First-principles data

NiWO4 in Cmmm, spins alternating (001) planes by rev-vdW-DF2 -> maximum local spin moment 1.280 Bohr magnetons, total energy relative to the FM-initialised calculation 6.28 meV per Ni atom [measured: NiWO4 (P2/c): ordered moment = 2.25 μB (single crystal, for Ni, single-crystal neutron diffraction)]
ordered LiTa0.5Nb0.5O3 in No. 148 by revPBE (remark: doubtful: it includes the strain energy of another functional's geometry) -> formation energy per atom -2.54 eV per atom
GeSb2Se4 in No. 119 by MACE-MPA-0 (machine-learned potential) -> atomic volume 26.5 Å3/atom
In3AlAs4 in Cc by PET-OMat-S (machine-learned potential) -> formation energy per atom -0.28 eV per atom